compound & symmetry & case & theory & result & measured \\
\hline
Sn2Si3Ge5 & Cm & - & DFT (PBEsol) & unit-cell parameter a 7.082 Å; b-axis length 4.092 Å; unit-cell edge length c 16.84 Å & - \\
Mo1 S1 Te1 & - & two-dimensional (2D) nanosheet & DFT (PBEsol) & unit-cell parameter a 3.310 Å; z_max − z_min of the atomic positions 3.366 Å & - \\
beta-FeB & No. 62 & - & DFT (PBE) & unit-cell parameter a 5.408 Å; b-axis length 2.946 Å; unit-cell edge length c 3.991 Å & a = 5.502, b = 2.948, c = 4.06 Å (300 K, diffraction, on the paper's own axes) \\
ThSiO4 & I41/amd & Y substituting for Th, 1 in 8 & r2SCAN meta-GGA & unit-cell parameter a 7.119 Å; unit-cell edge length c 6.325 Å; mean dopant–neighbour distance over the 8 closest atoms 2.388 Å; volume change per atom -0.932 % & - \\
Si2CGe & P63mc & B substituting for C, 1 in 8 & DFT (PBEsol) & unit-cell parameter a 3.434 Å; unit-cell edge length c 11.88 Å; mean dopant–neighbour distance over the 4 closest atoms 2.044 Å; volume change per atom 0.972 % & - \\
Ge1 Si1 & No. 156 & P(Si) (site 4 of 6), sublattice concentration 1/18 & DFT (PBEsol) & unit-cell parameter a 3.916 Å; unit-cell edge length c 19.33 Å; mean dopant–neighbour distance over the 4 closest atoms 2.388 Å; volume change per atom -0.120 % & - \\
Sb2 Se1 Te2 & No. 12 & - & PBE+D3(BJ) & unit-cell parameter a 7.254 Å; b-axis length 4.191 Å; unit-cell edge length c 19.65 Å & - \\
Mo1 Ru5 & No. 187 & - & DFT-LDA & unit-cell parameter a 2.692 Å; unit-cell edge length c 12.82 Å & - \\
α-Si₃N₄ & - & O(N) (site 2 of 4), sublattice concentration 1/16 & DFT (PBEsol) & unit-cell parameter a 7.838 Å; unit-cell edge length c 5.619 Å; mean dopant–neighbour distance over the 3 closest atoms 1.818 Å; volume change per atom 1.334 % & - \\
B20 RuGe & - & - & DFT (PBE) & unit-cell parameter a 4.888 Å; density 9.877 g/cm^3; mean nearest-neighbour distance 2.469 Å; shortest interatomic distance 2.469 Å & a = 4.85 Å (cubic) \\
MnCoSeTe & P3m1 & - & DFT (PBE) & unit-cell parameter a 3.977 Å; unit-cell edge length c 5.461 Å; density 7.115 g/cm^3; mean nearest-neighbour distance 2.599 Å & - \\
WSTe & P-3m1 & - & rev-vdW-DF2 & unit-cell parameter a 3.354 Å; unit-cell edge length c 13.32 Å; density 8.791 g/cm^3; mean nearest-neighbour distance 2.538 Å; average interlayer distance d 6.659 Å & - \\
Al2 As3 Ga1 & No. 156 & - & r2SCAN meta-GGA & unit-cell parameter a 4.012 Å; unit-cell edge length c 9.823 Å & - \\
Al3 As1 Ga2 Sb4 & No. 8 & - & DFT (PBE) & unit-cell parameter a 7.527 Å; b-axis length 4.346 Å; unit-cell edge length c 17.87 Å & - \\
paraguanajuatite (Bi₂Se₃) & - & P(Se) (3-fold site), 16.7% P doping & PBE+D3(BJ) & unit-cell parameter a 4.088 Å; unit-cell edge length c 27.99 Å; mean dopant–neighbour distance over the 3 closest atoms 2.729 Å; volume change per atom -4.175 % & - \\
As1 Cu1 Si1 Zr1 & No. 129 & - & DFT (PBEsol) & unit-cell parameter a 3.639 Å; unit-cell edge length c 9.515 Å & a = 3.674, c = 9.571 Å (As1 Cu1 Si1 Zr1 type) \\
ZnGeO₃ ilmenite & - & - & DFT (PBEsol) & unit-cell parameter a 4.982 Å; unit-cell edge length c 13.83 Å & a = 4.957, c = 13.86 Å (ilmenite type, high-pressure phase) \\
Ga1 In3 Se2 Te2 & No. 156 & Cl(Se) (next to 3 Ga), sublattice concentration 1/8 & PBE+D3(BJ) & unit-cell parameter a 4.143 Å; unit-cell edge length c 16.90 Å; mean dopant–neighbour distance over the 3 closest atoms 2.694 Å; volume change per atom 0.609 % & - \\
Ag2S & Cmcm & - & DFT (PBEsol) & unit-cell parameter a 4.648 Å; b-axis length 6.945 Å; unit-cell edge length c 7.206 Å & - \\
Hg1 Mn1 Se2 & No. 8 & Cu(Mn), sublattice concentration 1/8 & DFT (PBE) & unit-cell parameter a 7.362 Å; b-axis length 4.243 Å; unit-cell edge length c 7.379 Å; mean dopant–neighbour distance over the 4 closest atoms 2.464 Å; volume change per atom -1.504 % & - \\
Ir1 Si2 Ti1 & No. 11 & - & r2SCAN meta-GGA & unit-cell parameter a 4.685 Å; b-axis length 3.982 Å; unit-cell edge length c 6.163 Å; density 8.688 g/cm^3; mean nearest-neighbour distance 2.435 Å; lattice parameter β (conventional cell) 99.93 degrees & - \\
Hf1 O4 Zr1 & No. 12 & - & PBE+D3(BJ) & unit-cell parameter a 10.78 Å; b-axis length 3.246 Å; unit-cell edge length c 5.624 Å; density 6.591 g/cm^3; mean nearest-neighbour distance 2.101 Å; lattice parameter β (conventional cell) 121.3 degrees & - \\
Cd2 Hg1 Se4 Zn1 & No. 1 & - & DFT (PBE) & unit-cell parameter a 4.299 Å; b-axis length 7.462 Å; unit-cell edge length c 7.475 Å & - \\
B6 Y1 & No. 221 & La(Y), sublattice concentration 1/4 & r2SCAN meta-GGA & unit-cell parameter a 4.106 Å; mean dopant–neighbour distance over the 24 closest atoms 3.018 Å; volume change per atom 1.191 % & - \\